Calculated properties

Within a Pourbaix diagram (r²SCAN, with tabulated energies of ions and oxides), NiTeSe (space group P3m1, No. 156) is found to have a proportion of atoms other than O and H forming aqueous or gaseous species at 0 V and pH 0 of 67 %, a V(O-containing solid products)/V(parent) at pH 0, E = 0 V of 0.0 and an energy above the Pourbaix hull at pH = 0 and E = 0 V of 0.17 eV/atom.